Computed values

BLYP predicts that CoFePt₅ (R3m) (+1.5% uniaxial deformation along [0001]) has a net spin moment of 0.88 μB/atom. LDA+SOC gives bcc Fe (Im3̄m) (uniaxial [111] strain of -2.4%, laterally clamped) a net spin moment of 2.00 μB/atom. Experimentally, unstrained Fe (bcc, Im-3m) has a saturation moment per atom of 2.2 μB. PBEsol predicts that MnPRu (P6̄2m) (remark: not the ground state) has a net spin moment of 1.20 μB/atom. MVS predicts that ferberite (FeWO4) (P2/c) (+1.5% biaxial strain in the (001) plane) has a net spin moment of 0.67 μB/atom. PBEsol gives NpCl4 (I41/amd) a net spin moment of 0.60 μB/atom. PBEsol+SOC gives MnFePtCo (Imm2) a net spin moment of 0.00 μB/atom. vdW-DF-C09 gives CoFeNiPt (P2/m) (ε_biax = -1% in the (100) plane) a net spin moment of 1.34 μB/atom. In the lab, unstrained CoFeNiPt (alloy, Fm-3m) shows a saturation moment per atom of 1.452 μB (50 K, isothermal magnetization). HSE06 gives Co₂Fe₃Ni₇ (C2) (ε_biax = +2% in the (001) plane) a net spin moment of 1.55 μB/atom. PBEsol gives Sc2Fe2CoAl (C2/m) (+2% biaxial strain in the (100) plane) a net spin moment of 0.56 μB/atom. PBEsol predicts that Mn₃Se₂Sn₂ (R3̄m) (lattice parameters set to Mn₃Sn₂S₂ values) has a net spin moment of 0.72 μB/atom. rev-vdW-DF2 gives MnN₂Se₂ (C2/m) (120° spiral spin structure) a net spin moment of 0.00 μB/atom. HSE06 predicts that CoGaNiTa (P4/nmm) has a net spin moment of 0.37 μB/atom.